First-principles data

Calculations on YSi2 (P6/mmm) (-1% uniaxial strain along [0001]) with HSE06 yield a volume of 18.7 Å³/atom. In experiments on unstrained YSi2 (P6/mmm), the volume is 17.71 Å³/atom (diffraction). With r²SCAN, we obtain for InCr6Si (Pm-3, No. 200) (+1% biaxial strain in the (001) plane) a density of 7.462 g/cm³, a mean distance to the nearest neighbour of 2.132 Å, a shortest distance from Si to its first shell of neighbours of 2.514 Å, a longest distance from Si to its first shell of neighbours of 2.543 Å and a strain normal to the (001) plane of -0.617 %.